DFT results

pyromorphite (lead chlorophosphate)
functional: PBE0
enthalpy of formation: -1.93 eV atom⁻¹

orthorhombic CuGeO3 (Pmma)
functional: GGA-PBEsol
enthalpy of formation: -1.21 eV atom⁻¹

rhenium(VII) oxide (P212121, no. 19)
functional: r²SCAN
enthalpy of formation: -1.64 eV atom⁻¹
experiment: formation enthalpy -1240.1 kJ/mol (298 K)

HfB2O5 (P21/c)
functional: r2SCAN+D3
enthalpy of formation: -3.07 eV atom⁻¹

orthoferrite YbFeO3 (Pnma)
functional: LDA
enthalpy of formation: -2.51 eV atom⁻¹

NdIr2 (Fd-3m, no. 227)
functional: HSE
enthalpy of formation: -0.78 eV atom⁻¹
experiment: formation enthalpy -202.8 kJ/mol (powder, direct synthesis calorimetry)

tetragonal rutile tin dioxide
functional: r²SCAN
enthalpy of formation: -1.87 eV atom⁻¹
experiment: formation enthalpy -138.8 kcal/mol (rutile)

osmium diselenide (Pa-3, no. 205)
functional: r2SCAN+D3
enthalpy of formation: -0.30 eV atom⁻¹
experiment: formation enthalpy -28.7 kcal/mol (298 K)

theta-Fe4Al13 (C2/m)
functional: BEEF-vdW
enthalpy of formation: -0.30 eV atom⁻¹

Re2Al (I4/mmm, no. 139), structure relaxed at the r²SCAN level
functional: RPA
enthalpy of formation: -0.25 eV atom⁻¹

YGa2 (P6/mmm, no. 191), structure relaxed at the r²SCAN level
functional: RPA
enthalpy of formation: -0.74 eV atom⁻¹
experiment: formation enthalpy -204 kJ/mol (give or take 0.024, by direct synthesis calorimetry)

KEuSiS4 (P21, no. 4)
functional: vdW-DF3-opt2
enthalpy of formation: -1.36 eV atom⁻¹

NaCl-type potassium hydride
functional: GGA-PBEsol
enthalpy of formation: -0.22 eV atom⁻¹
experiment: formation enthalpy -14.4 kcal/mol

infinite-layer LaNiO2
functional: revPBE
enthalpy of formation: -2.02 eV atom⁻¹

zinc-blende indium arsenide
functional: BEEF-vdW, with its ensemble's spread
enthalpy of formation: -0.23 eV atom⁻¹
experiment: formation enthalpy -59.99 kJ/mol (298 K, tin solution calorimetry)

chalcopyrite zinc silicon arsenide
functional: B3LYP
enthalpy of formation: -0.27 eV atom⁻¹
experiment: formation enthalpy -92.9 kJ/mol

Bi2ZnB2O7 (Pba2)
functional: LDA
enthalpy of formation: -2.08 eV atom⁻¹

C14 Laves phase NbFe2
functional: revPBE
enthalpy of formation: -0.13 eV atom⁻¹
experiment: formation enthalpy -61.4 kJ/mol, or -0.212 eV/atom (C14)

double perovskite cesium sodium bismuth chloride
functional: B3LYP
enthalpy of formation: -1.76 eV atom⁻¹

cesium bismuth telluride (C2/m, no. 12)
functional: r²SCAN
enthalpy of formation: -0.44 eV atom⁻¹

tetragonal thallium monoselenide (I4/mcm, no. 140)
functional: BLYP
enthalpy of formation: -0.28 eV atom⁻¹
experiment: formation enthalpy -61 kJ/mol, or -0.316 eV/atom (α, 298.15 K, electrochemical cell)

CsCdAuS2 (Cmme, no. 67)
functional: r²SCAN
enthalpy of formation: -0.89 eV atom⁻¹

AlB2-type NbB2 (P6/mmm)
functional: r²SCAN
enthalpy of formation: -0.76 eV atom⁻¹
experiment: formation enthalpy -251 kJ/mol

Co2FeGa (Fm-3m, no. 225)
functional: optB88-vdW
enthalpy of formation: -0.20 eV atom⁻¹
experiment: formation enthalpy -103.2 kJ/mol (powder, 298 K, high-temperature direct synthesis calorimetry)

Pb3(B3O7)(NO3) (Pnma)
functional: vdW-DF3-opt2
enthalpy of formation: -1.74 eV atom⁻¹

europium diselenide (I4/mcm, no. 140)
functional: vdW-DF2
enthalpy of formation: -1.39 eV atom⁻¹

tetragonal bismuth oxychloride (P4/nmm, no. 129)
functional: rev-vdW-DF2
enthalpy of formation: -1.43 eV atom⁻¹
experiment: formation enthalpy -365.3 kJ/mol (E0_1 type, 298 K)

CoF2 (P42/mnm)
functional: r2SCAN-L
enthalpy of formation: -2.02 eV atom⁻¹
experiment: formation enthalpy -692 kJ/mol (298 K, thermochemical tables)

HoAu2 (I4/mmm, no. 139)
functional: HSE
enthalpy of formation: -0.90 eV atom⁻¹

Na2Te (Fm-3m)
functional: vdW-DF2
enthalpy of formation: -1.06 eV atom⁻¹
experiment: formation enthalpy -84 kcal/mol (298 K)

antimony selenoiodide (Pnma, no. 62)
functional: AM05
remark: it relaxed far from the starting structure
enthalpy of formation: -0.31 eV atom⁻¹
experiment: formation enthalpy -22.3 kcal/mol (vapour pressure measurement)

elpasolite cesium sodium iron chloride
functional: HSE06+D3
enthalpy of formation: -1.90 eV atom⁻¹